| Formula | Space group | Case | Theory | Remark | Average volume per atom [Å³/atom] | observed |
|---|---|---|---|---|---|---|
| cubic bismuth fluoride | - | input cell with Fm-3m symmetry | SevenNet-0+D3(BJ) (machine-learned potential) | - | 11.6 | volume 12.09 Å³/atom (295 K, diffraction) |
| tin lanthanum tantalum oxide (Sn2LaTaO6) | R-3 | - | GGA-PBE | - | 15.8 | - |
| CuAlCr4S8 | F-43m | -1.5% biaxial strain in the (001) plane | CHGNet 0.3.0 (machine-learned potential) | - | 17.4 | - |
| lanthanum iridium silicide (LaIrSi3) | I4mm | - | vdW-DF-cx | - | 18.1 | volume 17.99 Å³/atom (diffraction) |
| cadmium mercury selenide (CdHgSe2) | P-4m2 | ε_biax = -0.5% in the (001) plane | r²SCAN | - | 29.2 | - |
| sodium lithium niobium oxide (NaLiNb2O6) | R32 | - | SevenNet-0 (machine-learned potential) | - | 11.8 | - |
| In4PAs3 | I-42m | - | PBE+D3(BJ) | - | 28.0 | - |
| magnesium cadmium zinc telluride (MgCd4ZnTe6) | Cm | ε_biax = -0.5% in the (001) plane | GGA-PBE | - | 34.6 | - |
| hexagonal close-packed aluminum | - | - | PET-OMAD-S (machine-learned potential) | - | 16.3 | Al (Fm-3m): volume 16.60 Å³/atom (diffraction) |
| villiaumite (sodium fluoride) | - | ε_biax = +1% in the (001) plane | r²SCAN | - | 12.1 | unstrained NaF (Fm-3m): volume 12.44 Å³/atom (303 K, diffraction) |
| cobalt iridium silicide (Co3IrSi4) | R3 | - | GGA-PBEsol | - | 11.4 | - |
| Na2BiPO6 | R-3 | - | GGA-PBE | - | 11.2 | - |
| Mg4Zr2SiGeN8 | P1 | - | GGA-PBEsol | - | 12.7 | - |
| In4NPAs2 | Cm | Cm ordered phase, 46% dissimilar pairs | GGA-PBE | doubtful: it relaxed to a cell whose proportions differ from the given one's by over 8% | 25.0 | - |
| SrAgAs | P63/mmc | -2.4% uniaxial strain along [1-100] | LDA | - | 23.0 | unstrained SrAgAs (P63/mmc): volume 24.55 Å³/atom (diffraction) |
| aluminum scandium indium nitride (AlSc6InN8) | C2/m | - | SevenNet-0 (machine-learned potential) | - | 11.3 | - |
| thortveitite-type indium disilicate | - | - | LDA | - | 11.7 | volume 11.89 Å³/atom (300 K, diffraction) |
| rock-salt germanium carbide | Fm-3m | - | GGA-PBEsol | - | 10.2 | - |
| high tridymite (silicon dioxide) | - | under uniaxial strain of +0.8% in the [0001] direction | non-SCC DFTB (tight binding) | - | 16.3 | unstrained SiO2 (P63/mmc): volume 15.23 Å³/atom (diffraction) |
| platinum cobalt vanadium silicide (Pt2CoVSi4) | Pm | - | GGA-PBE | - | 14.2 | - |
| Cd3SSeTe | P1 | Cm ordered phase, 71% dissimilar pairs | Stillinger-Weber (force field) | - | 28.6 | - |
| LiZnGa2 intermetallic | P2/m | - | MACE-MPA-0 (machine-learned potential) | - | 16.0 | - |
| zirconium titanium nitride (ZrTi3N4) | R-3m | ε_biax = -0.8% in the (0001) plane | GGA-PBEsol | - | 9.8 | - |
| fcc iridium | Fm-3m | ε_biax = -0.75% in the (111) plane | MEAM (force field) | - | 14.0 | unstrained Ir (Fm-3m): volume 14.15 Å³/atom (diffraction) |